Compound  Space group  Method  Result  lab value
MnTaO4  I41md  DFT-HSE06  theoretical minimum direct band gap 2.66 eV; theoretical band gap including spin-orbit coupling 2.65 eV  -
GaInS3  Cmc21, no. 36  HSE06+D3  theoretical minimum direct band gap 3.00 eV; theoretical band gap including spin-orbit coupling 2.85 eV; ρ_calc 4.34 g cm⁻³; energy relative to the most stable decomposition products -10 meV/atom  GaInS3 (P61): band gap 2.73 eV (imaging spectroscopic ellipsometry)
CaAg2O4  I41/a  DFT-HSE06  theoretical minimum direct band gap 2.70 eV; theoretical band gap including spin-orbit coupling 2.59 eV; ρ_calc 5.98 g cm⁻³; energy relative to the most stable decomposition products 64 meV/atom  -
InSb3Te6  P21/m, no. 11  DFT-HSE06  theoretical minimum direct band gap 0.66 eV  -
Cu2Cd3P10  R3m  DFT-HSE06  theoretical minimum direct band gap 1.66 eV  -
Ca2O4Zr  Pbam, no. 55  PBE0  theoretical minimum direct band gap 6.26 eV; ρ_calc 4.22 g cm⁻³; energy relative to the most stable decomposition products -8 meV/atom  -
CdPo (cadmium polonide)  F-43m, no. 216  DFT-HSE06  theoretical minimum direct band gap 0.18 eV; theoretical band gap including spin-orbit coupling 0.00 eV  -
O3SnTl2  Pnma, no. 62  DFT-HSE06  theoretical minimum direct band gap 1.97 eV; theoretical band gap including spin-orbit coupling 1.75 eV; ρ_calc 8.85 g cm⁻³; energy relative to the most stable decomposition products -26 meV/atom  -
Te2O5 (tellurium pentoxide)  P21, no. 4  HSE06+D3  theoretical minimum direct band gap 3.68 eV; theoretical band gap including spin-orbit coupling 3.40 eV; ρ_calc 5.85 g cm⁻³; energy relative to the most stable decomposition products 1 meV/atom  density 5.69 g/cm³
CaAl2O4  P21/m  DFT-HSE06  theoretical minimum direct band gap 6.91 eV  -
Ca3O4Sr  Pm-3m, no. 221  DFT-HSE06  theoretical minimum direct band gap 5.02 eV; theoretical band gap including spin-orbit coupling 4.98 eV; ρ_calc 3.83 g cm⁻³; energy relative to the most stable decomposition products 41 meV/atom  -
Cu2Ga2SeTe3  C2, no. 5  DFT-HSE06  theoretical minimum direct band gap 1.34 eV; theoretical band gap including spin-orbit coupling 1.15 eV  -